DFT results

Task: estimate the SCAN result for rocksalt GaP.
Answer: electronic density of states near the Fermi level (within about 0.2 eV) 0.509 states/eV per atom and average electron speed at the Fermi level 8.173 10⁵ m/s

Task: estimate the PET-OMat-S (machine-learned potential) result for Ti4PbC2Se (P-6m2).
Answer: average volume per atom 14.7 Å3/atom

Q: What does TPSS give for In6WO12 (R-3) (+1.2% uniaxial strain along [0001])?
A: The average volume per atom is 12.7 Å3/atom.
Experiment gives unstrained In6WO12 (R-3) a volume of 12.19 Å³/atom (diffraction).

Q: What does r²SCAN give for La2FeIr4Sn3 (P-4m2) (on the lattice of La2FeIr4Ge3)?
A: The bulk modulus B_0 is 244 GPa.

Task: estimate the HSE06 result for Zr6PdSe2 (P-62m).
Answer: electronic density of states near the Fermi level (within about 0.2 eV) 0.389 states/eV per atom

Q: What does PBEsol give for PdIn2F5 (P4/mmm) (-1% biaxial strain parallel to (001))?
A: The average volume per atom is 18.0 Å3/atom.

Task: estimate the HSE06 result for Co3Pt3Cu (Cm) (under +4.5% shear between [001] and [010]) (remark: doubtful: the run may have ended in a false, metastable or unconverged electronic or spin state).
Answer: electronic density of states near the Fermi level (within about 0.2 eV) 0.294 states/eV per atom, degree of spin polarisation around E_F -16.58 % and maximum atom-resolved spin moment 2.322 μB

Q: What does HSE06 give for MoTe2 (C2/m) (remark: doubtful: it includes the strain energy of another functional's geometry)?
A: The E_form is -0.32 eV per atom.
Experimentally, MoTe2 (P21/m) has a formation enthalpy of -84 kJ/mol (powder, 298.15 K, quoted from O'Hare and Hope).

Task: estimate the SCAN+rVV10 result for SrPd2Sn2 (P4/nmm).
Answer: average volume per atom 22.7 Å3/atom

Task: estimate the r²SCAN result for V5C4N (R-3m).
Answer: electronic density of states near the Fermi level (within about 0.2 eV) 0.613 states/eV per atom, Voigt–Reuss–Hill shear modulus 212.9 GPa, Young's modulus E in the Hill approximation 523.4 GPa, elastic constant C11 607.2 GPa, elastic constant C12 171.5 GPa and elastic constant C13 189.7 GPa

Task: estimate the SCAN result for AlHf2NbO8 (I-4m2) (-2.4% biaxial strain parallel to (001)).
Answer: calculated minimum direct band gap 2.819 eV

Task: estimate the SevenNet-l3i5 (machine-learned potential) result for Ti2Nb2MoNi (P4mm).
Answer: bulk modulus B_0 158 GPa